[r2SCAN+SOC] Ga2Al2ZnPd3Sr2 (I212121) (remark: doubtful: it includes the strain energy of another functional's geometry): formation energy per atom = -0.65 eV per atom
[MACE-MPA-0 (machine-learned potential)] GaRhFeZr (F-43m): formation energy per atom = -0.52 eV per atom
[DFT-r2SCAN] Pt4Cu (I4/m): formation energy per atom = -0.09 eV per atom
[DFT (LDA)] Ga2InB2P5 (R3m) (remark: doubtful: it includes the strain energy of another functional's geometry): formation energy per atom = -0.07 eV per atom
[DFT-HSE06] Sn4RhCo5Sc4 (Pm): formation energy per atom = -0.41 eV per atom
[DFT (LDA)] SrPdGa2 (R-3m) (remark: doubtful: it includes the strain energy of another functional's geometry): formation energy per atom = -0.60 eV per atom
[SevenNet-l3i5 (machine-learned potential)] Al3Ir2Mn (P4/mmm): formation energy per atom = -0.74 eV per atom
[PET-OMAD-S (machine-learned potential)] AlZr4As (P4/mcc): formation energy per atom = -0.65 eV per atom
[OFR2] In6AuCuPd8 (I4/mmm) (remark: doubtful: it includes the strain energy of another functional's geometry): formation energy per atom = -0.44 eV per atom
[DFT-r2SCAN] MoFe2Pt3 (P4/mmm): formation energy per atom = -0.33 eV per atom
[BEEF-vdW] MoRh2 (Pnma) (remark: doubtful: it includes the strain energy of another functional's geometry): formation energy per atom = -0.22 eV per atom
[DFT-HSE06] Sn2CaTe3 (Immm): formation energy per atom = -0.77 eV per atom
[DFT-PBEsol] Hf3Te (I-4): formation energy per atom = -0.40 eV per atom
[DFT-r2SCAN] Pd2In (Pnma): formation energy per atom = -0.56 eV per atom; vs measured: formation enthalpy -181.2 kJ/mol (powder, 320 K, liquid-tin solution calorimetry)
[SCAN] Sc6Ge2N (Fm-3m) (remark: doubtful: it includes the strain energy of another functional's geometry): formation energy per atom = -0.88 eV per atom
[DFT-HSE06] Ca3Pd2Au7 (C2/m) (remark: doubtful: it includes the strain energy of another functional's geometry): formation energy per atom = -0.59 eV per atom
[rev-vdW-DF2] Ge2SSe (P21/c), sheet, 1 layer: formation energy per atom = -0.20 eV per atom
[PET-OMat-S (machine-learned potential)] Zn4PtLa5 (P4/mmm): formation energy per atom = -0.48 eV per atom
[MS0] Hg3Pb3SeTe5 (Cm) (remark: doubtful: it includes the strain energy of another functional's geometry): formation energy per atom = -0.21 eV per atom
[BEEF-vdW] ZnCaBa (P4/nmm) (remark: doubtful: it includes the strain energy of another functional's geometry): formation energy per atom = -0.17 eV per atom
[r2SCAN+D3(BJ)] SnGeBi4Se8 (Cm), two-dimensional crystal, layer number N = 1: formation energy per atom = -0.34 eV per atom
[DFT-PBEsol] Ga3InRh4Zr4 (Imm2): formation energy per atom = -0.69 eV per atom
[r2SCAN+D3(BJ)-ATM] AlGaB2P4 (Cm): formation energy per atom = -0.37 eV per atom
[DFT-HSE06] Pd4Fe2SeS3 (Cm) (remark: doubtful: it includes the strain energy of another functional's geometry): formation energy per atom = -0.10 eV per atom
[DFT (LDA)] Ni2YbB2C (I4/mmm) (remark: doubtful: it includes the strain energy of another functional's geometry): formation energy per atom = -0.50 eV per atom
[DFT-r2SCAN] Ga2Cu2ScY (P-3m1): formation energy per atom = -0.59 eV per atom
[MS1] Y4N2STe2 (C2/m) (remark: doubtful: it includes the strain energy of another functional's geometry): formation energy per atom = -1.82 eV per atom
[DFT (LDA)] ordered LaP0.2As0.8 (Immm) (remark: doubtful: it includes the strain energy of another functional's geometry): formation energy per atom = -1.57 eV per atom
[PET-OMAD-S (machine-learned potential)] Zr4As3N (Pm-3m): formation energy per atom = -1.01 eV per atom
[TM] Ta3C2 (R-3c) (remark: doubtful: it includes the strain energy of another functional's geometry): formation energy per atom = -0.67 eV per atom
[rMS-RPBEl] Al3Fe2Si (Fd-3m) (remark: doubtful: it includes the strain energy of another functional's geometry): formation energy per atom = -0.35 eV per atom
[mBEEF] Au2BaF12 (P-4m2) (remark: doubtful: it includes the strain energy of another functional's geometry): formation energy per atom = -1.73 eV per atom